Simulation summary

Q: What does SCAN+rVV10 give for HfTeSe (C2/m, no. 12)?
A: The V/N is 28.1 Å³ per atom.

Task: estimate the PBEsol0+SOC result for Mg3Pb3Se5Te (P3m1).
Answer: V/N 32.1 Å³ per atom

Task: estimate the MACE-MPA-0 (machine-learned potential) result for Mg2LiAlSe4 (Cm, no. 8).
Answer: V/N 25.5 Å³ per atom

Q: What does r²SCAN-L give for alpha′-Ag3In?
A: The V/N is 18.9 Å³ per atom.
In the lab, it shows a volume of 17.79 Å³/atom (diffraction).

Q: What does MACE-MPA-0+D3(BJ) (machine-learned potential) give for Ca3SeO6 (R-3, no. 148)?
A: The V/N is 12.4 Å³ per atom.

Task: estimate the MACE-MPA-0 (machine-learned potential) result for InGa2AlO6 (R-3, no. 148).
Answer: V/N 10.8 Å³ per atom

Q: What does hybrid DFT (HSE06) give for BaZnAl3 (I4mm, no. 107)?
A: The V/N is 22.8 Å³ per atom.

Task: estimate the hybrid DFT (HSE06) result for ZrCuGaAl (Pmmm, no. 47).
Answer: V/N 16.3 Å³ per atom